DFT results

Formula	Space group	System	Functional	Volume per atom [A^3/atom]	measured
ordered In$_{0.5}$Al$_{0.5}$	Cmcm, No. 63	-	GAM	21	-
In$_{2}$Al$_{3}$As$_{3}$P$_{2}$	R3m, No. 160	-0.5% biaxial strain parallel to (0001)	DFT (r2SCAN)	24	-
ZrTaWMo	Pm	-	DFT-PBEsol	17	-
Sn3Ge3S2Se2Te2	Cm	-	optB88-vdW	27	-
SiN2	Pa-3	+1.2% biaxial strain in the (001) plane	DFT-PBEsol	7	-
EuAg$_{2}$Si$_{2}$	I4/mmm, No. 139	-	hybrid DFT (HSE06)	20	volume = 19.48 Å³/atom (diffraction)
H2SO4	C2/c	at 6 GPa	HSE06+D3(BJ)	9	H2SO4 (C2/c) at ambient pressure: volume = 11.15 Å³/atom (diffraction)
Ti$_{3}$Pt$_{4}$	I4/mmm, No. 139	-1.6% uniaxial strain parallel to [100]	DFT-PBEsol	16	-
γ-Mg$_{2}$GeO$_{4}$	-	-1% biaxial strain parallel to (001)	PET-OMat-S (machine-learned potential)	10	unstrained Mg2GeO4 (Fd-3m): volume = 10.01 Å³/atom (diffraction)
Heusler TiCo$_{2}$Si	-	-	MACE-MPA-0 (machine-learned potential)	12	-
chalcopyrite ZnSnN$_{2}$	-	-	AM05	14	-
Ag2CdGeS3Se	Cm	-	PET-OMat-S (machine-learned potential)	24	-
Mg2Hf2AsP3	Pm	at 3 GPa	hybrid DFT (HSE06)	19	-
LaZnGa	Ima2, No. 46	-	DFT (r2SCAN)	23	-
Sr2Mn2OSe2F2	I4/mmm	-	vdW-DF2	19	-
CsVOBr2Cl2	C2	-	N12-SX	31	-